Simulation summary

r²SCAN predicts that L12 LaPd3 [Pm-3m] (nonmagnetic calculation) has an atomic volume of 19 Å3/atom. When LaPd3 (Pm-3m) is measured, the volume is 18.89 Å³/atom (diffraction).
r2SCAN+rVV10 predicts that orpiment (As2S3) [P21/c] has an atomic volume of 24 Å3/atom. In experiments on it, the volume is 23.14 Å³/atom (diffraction).
r²SCAN predicts that MnBO3 [C2/c] has an atomic volume of 9 Å3/atom.
r2SCAN+rVV10 gives YIn2Te4 [R-3m] an atomic volume of 36 Å3/atom.